| Compound | Space group | Case | Functional | Remark | Result | observed |
|---|---|---|---|---|---|---|
| Zr5Ni3 | #123 | on the lattice of Ti5Ni3 | HSE06 | - | calculated band gap 0.00 eV | - |
| LiLa2CuO2Se2 | #115 | - | rMS-RPBEl | - | mean electron effective mass 0.41 m_e | - |
| Ag2InGaO4 | #164 | - | PBEsol | - | elastic constant C33 379.7 GPa; elastic constant C44 12.48 GPa; Poisson's ratio (Hill average) 0.379 | - |
| Ir2ZnAl | #123 | - | rev-vdW-DF2 | - | volume 13.6 Å³/atom | - |
| Mg2ZnC3N6 | C2/m | - | r2SCAN | - | volume 10.7 Å³/atom | - |
| Hf4ZnGaN2 | #187 | - | LDA (VWN) | - | density of states within about 0.2 eV of the Fermi level 0.307 states/eV per atom | - |
| InBiO4 | #15 | - | r2SCAN | - | density 8.508 g/cm³; mean distance to the nearest neighbour 2.095 Å; lattice constant a 7.250 Å; lattice constant b 11.17 Å; lattice constant c 5.153 Å; β of the conventional cell 133.5 ° | - |
| GaAlSb2 | I-42d | - | r2SCAN | - | mean electron effective mass 0.16 m_e | - |
| half-Heusler NbIrGe | #216 | - | r²SCANh | - | volume 17.8 Å³/atom | NbIrGe (Pnma): volume = 15.52 Å³/atom (diffraction) |
| LiC2N3 | #63 | - | r²SCAN+D3(BJ) | without LO-TO splitting | highest zone-center phonon frequency 2367 cm-1 | - |
| CdPbC4N4S4 | C2 | - | BEEF-vdW | doubtful: it relaxed to a cell whose proportions differ from the given one's by over 8% | hole mass (harmonic mean over directions) 3.972 m_e | - |
| Hf2CoN | #63 | -0.8% uniaxial strain along [010] | HSE06 | - | calculated band gap 0.00 eV | - |
| TaMo2W3 | P4/mmm | - | HSE06 | - | elastic constant C33 500.4 GPa; elastic constant C44 116.4 GPa; Poisson's ratio (Hill average) 0.307; longitudinal speed of sound in a polycrystal 5.424 km/s; transverse speed of sound in a polycrystal 2.861 km/s; elastic Debye temperature 378.1 K | - |
| TiGeO4 | #119 | - | rev-vdW-DF2 | - | volume 11.4 Å³/atom | - |
| BaSrAl2Ga2O8 | P-3 | +1% biaxial strain in the (0001) plane | r2SCAN | - | lattice constant a 5.377 Å; lattice constant c 7.954 Å; density 4.556 g/cm³; mean distance to the nearest neighbour 1.914 Å; shortest distance from O to its first shell of neighbours 1.740 Å; longest distance from O to its first shell of neighbours 1.850 Å | - |
| TiAlMoNi | #35 | - | HISS | - | density of states within about 0.4 eV of the Fermi level 0.531 states/eV per atom | - |
| SnPtS2Se2 | C2 | - | PET-OMAD-S (machine-learned potential) | - | formation energy -0.18 eV/atom | - |
| BaAu2P4 | I4/mmm | - | BEEF-vdW | - | lowest optical phonon at the zone centre (negative if imaginary) 11.46 cm⁻¹ | - |
| In4N3P | #8 | - | r2SCAN | - | density 6.197 g/cm³; mean distance to the nearest neighbour 2.212 Å; lattice constant a 12.29 Å; lattice constant b 3.686 Å; lattice constant c 6.400 Å; β of the conventional cell 100.3 ° | - |
| WF5 | #15 | - | r²SCAN+rVV10 | - | mean distance from W to its 6 nearest neighbours 1.899 Å | - |
| Ni2CuIn | #123 | - | vdW-DF2 | - | volume 14.7 Å³/atom | - |
| Sr2Ni3AuZn4 | Amm2 | - | PBEsol | - | calculated band gap 0.00 eV | - |
| Rh2Ni2MgIn3 | #69 | - | MACE-MPA-0 (machine-learned potential) | - | bulk modulus 124 GPa | - |
| Cu2NiI4 | #121 | - | WC | - | net magnetic moment 0.00 μB/atom | - |